{"compound": "AlIn3S6", "space_group": "Cm", "method": "DFT-PBEsol", "formation energy [eV per atom]": -0.66}
{"compound": "In₂ZrF₆ (indium zirconium fluoride)", "space_group": "C2/m", "system": "+2% [100] uniaxial strain", "method": "HISS", "calculated band gap [eV]": 3.63}
{"compound": "ordered AlP₀.₅As₀.₅", "space_group": "P-4m2", "system": "pressure: 4 GPa", "method": "DFT (r2SCAN)", "calculated band gap [eV]": 1.49}
{"compound": "NiGaO₃ (nickel gallium oxide)", "space_group": "P6₃/mmc", "system": "(11-20) biaxial strain, ε = -1%", "method": "DFT-PBEsol", "strain normal to the (11-20) plane [%]": 1.138}
{"compound": "In2AlN3", "space_group": "P-3m1", "system": "at 6 GPa", "method": "DFT (r2SCAN)", "volume [Å³ per atom]": 10.9}
{"compound": "Sr₂CdO₃ (strontium cadmium oxide)", "space_group": "I4/mmm", "method": "HLE17", "remark": "doubtful", "hole mass (harmonic mean over directions) [m_e]": 1.716}
{"compound": "TiRuAl2", "space_group": "Fm-3m", "method": "N12", "volume [Å³ per atom]": 14.2}
{"compound": "WMo₂ intermetallic", "space_group": "Cmme", "system": "using the NbMo₂ cell parameters", "method": "DFT-PBEsol", "resistivity at 300 K [μΩ cm]": 7.0}
{"compound": "V₆CrMo₃ intermetallic", "space_group": "Amm2", "method": "PET-OMat-S (machine-learned potential)", "formation energy [eV per atom]": -0.08}
{"compound": "AuAgSn intermetallic", "space_group": "F-43m", "method": "PET-OMAD-S (machine-learned potential)", "formation energy [eV per atom]": -0.07}
{"compound": "B2 PdMn", "system": "(001) biaxial strain, ε = -2.4%", "method": "TM", "remark": "not the ground state", "volume [Å³ per atom]": 14.7, "lab value": "unstrained PdMn (Pm-3m): volume 15.63 Å³/atom (diffraction)"}
{"compound": "TaCo₄Al₅ intermetallic", "space_group": "P4/mmm", "method": "SevenNet-0 (machine-learned potential)", "bulk modulus [GPa]": 204}
{"compound": "rhombohedral BiFeO3", "space_group": "R3c", "system": "+1% biaxial strain in the (10-10) plane", "method": "PBEsol+DMFT", "largest lasting moment of a d shell in the paramagnet [μB]": 4.690, "largest instantaneous moment of a d shell [μB]": 4.718}
{"compound": "TaTiWMo intermetallic", "space_group": "P4mm", "method": "DFT (r2SCAN)", "resistivity times mean free path, ρλ (in the basal plane) [10⁻¹⁶ Ω m²]": 4.992, "resistivity times mean free path, ρλ (along c) [10⁻¹⁶ Ω m²]": 5.243}
{"compound": "Cs2SrS2O8", "space_group": "R-3m", "method": "DFT-PBEsol", "bulk modulus [GPa]": 29}
{"compound": "ordered In₀.₈Al₀.₂P₀.₈As₀.₂", "space_group": "Imm2", "system": "(010) biaxial strain, ε = +3%", "method": "PET-OMAD-S (machine-learned potential)", "volume [Å³ per atom]": 25.9}